Simulation summary

ZnCa2AsSb [Cmc21, #36] was studied in DFT (PBEsol), where its ΔH_f equals -0.90 eV/atom. Within rev-vdW-DF2, Re3NbS4Se4 [P-6m2, #187] is found to have a theoretical band gap of 0.00 eV. VNbCaO6 [P-1, #2] (P-1 order with 33% unlike pairs) was studied in HSE06 hybrid DFT, where its median photon energy hν for optical transitions equals 8.296 eV. Within rev-vdW-DF2, Nb2Ti3S2Se8 [P3m1] is found to have a ΔH_f of -1.09 eV/atom. AlNi2V [P4/mmm, #123] (+2% biaxial strain in the (001) plane) was studied in r2SCAN meta-GGA, where its strain component in the direction normal to (001) equals -2.732 %. Within DFT-LDA, Zn2ScCaGe2 [P-3m1, #164] (on the lattice of CaScCu2Ge2) is found to have an electronic density of states near the Fermi level (within about 0.2 eV) of 0.369 states/eV per atom. Within SevenNet-l3i5 (machine-learned potential), CdHgSSe [Cm, #8] (remark: without LO-TO splitting) is found to have a highest-frequency Γ mode without LO–TO splitting of 250 1/cm. Within r2SCAN meta-GGA, InLi2BS4 [Fmm2, #42] is found to have an energy difference ΔE with respect to the I-4 ordered configuration of 21.57 meV atom⁻¹. Ag2SrS2 [I4/mmm, #139] was studied in DFT (PBEsol), where its ΔH_f equals -0.83 eV/atom. Sb2SeO6 [Ccce] was studied in SevenNet-l3i5 (machine-learned potential), where its mean atomic volume equals 13.4 Å³/atom. Within r2SCAN meta-GGA, SnGe3O8 [C2/m, #12] is found to have a shortest Ge–neighbor distance in the first coordination shell of 1.876 Å and a maximum first-shell Ge–neighbour separation r_max of 1.951 Å. HgK2Cs2Sb2 [R-3m, #166] was studied in r2SCAN meta-GGA, where its Θ_D (elastic) equals 90.35 K. Co2GaGe [Fm-3m] was studied in WC, where its magnetization M equals 0.29 μ_B/atom. Bi4Cd2CaBa [Imma, #74] was studied in DFT-LDA (remark: doubtful: it includes the strain energy of another functional's geometry), where its ΔH_f equals -0.52 eV/atom. Within DFT (PBEsol), CuAg2PO4 [P1, #1] (-1.6% uniaxial strain along [001]) is found to have an electron band mass of 1.07 m_e. Within AM05, Pt3Ni [P4/mmm] (-0.8% uniaxial strain along [001]) is found to have a magnetization M of 0.35 μ_B/atom. SnGeSSe [Pm, #6] (+1.5% shear strain between [100] and [001]) was studied in r2SCAN+rVV10, where its hole effective mass m_h* harmonically averaged over directions equals 0.774 m_e, its E(ε) − E(0) equals 0.395 meV atom⁻¹ and its shear stress τ equals 0.333 GPa. Within GW (G₀W₀@PBEsol), Be2Cd3SSe4 [I-4m2] (-1.5% biaxial strain in the (001) plane) is found to have a theoretical band gap of 1.74 eV. VNbTi2O8 [P2/m, #10] (+1% biaxial strain in the (001) plane) was studied in MACE-MPA-0 (machine-learned potential), where its E(ε) − E(0) equals 1.758 meV atom⁻¹ and its mean in-plane stress (negative in compression) equals 2.491 GPa. Within MS1, Ga3Co2Mn [P4/mmm, #123] is found to have a magnetization M of 0.50 μ_B/atom. Within r2SCAN meta-GGA, CoRhMnSi [F-43m, #216] (-1% biaxial strain in the (001) plane) is found to have an electronic density of states near the Fermi level (within about 0.2 eV) of 0.236 states/eV per atom, an average v_F of 6.753 10⁵ m/s, a spin polarization near the Fermi level of 94.55 %, a maximum local spin moment of 3.522 Bohr magnetons, an orbital moment m_orb of the most strongly magnetic element of 0.016 Bohr magnetons and an E(ε) − E(0) of 2.270 meV atom⁻¹. Within r2SCAN+D3(BJ), gamma-GaSe [R3m] (+2.4% uniaxial strain along [1-100]) is found to have a mean atomic volume of 24.8 Å³/atom. Measurements on unstrained GaSe (P63/mmc) find a volume of 24.13 Å³/atom (diffraction). AlRu5Ti4 [P4/mmm, #123] was studied in PET-OMat-S (machine-learned potential), where its B_0 equals 203 GPa. AlGa3BP5 [R3m, #160] was studied in BEEF-vdW, where its hole effective mass m_h* harmonically averaged over directions equals 0.260 m_e. Within r2SCAN meta-GGA, Al5Ni2Hf [I4/mmm, #139] (-3% biaxial strain in the (001) plane) is found to have a strain component in the direction normal to (001) of 2.190 %. Within mBEEF, L12 Pb3U is found to have a magnetization M of 0.00 μ_B/atom. Within SevenNet-0 (machine-learned potential), Rh3IrMo8Nb4 [Cm, #8] (+3% biaxial strain in the (001) plane) is found to have a mean atomic volume of 16.7 Å³/atom. Within r2SCAN meta-GGA, Pb4SrBaO6 [Amm2, #38] (on the lattice of BaSrSn4O6) is found to have an electron band mass of 0.31 m_e. Cr5Si [Cmmm, #65] was studied in DFT (PBEsol), where its electronic density of states near the Fermi level (within about 0.2 eV) equals 0.527 states/eV per atom. Ge3Si3N8 [R3, #146] was studied in r2SCAN meta-GGA (remark: doubtful), where its hole effective mass m_h* harmonically averaged over directions equals 1.454 m_e. Within GFN1-xTB (tight binding), CSi7 [P-4m2, #115] is found to have an electronic density of states near the Fermi level (within about 0.2 eV) of 0.043 states/eV per atom. LaZnGa3 [I-4m2] (+5.4% shear strain between [100] and [001]) was studied in HSE06 hybrid DFT, where its electronic density of states near the Fermi level (within about 0.2 eV) equals 0.176 states/eV per atom.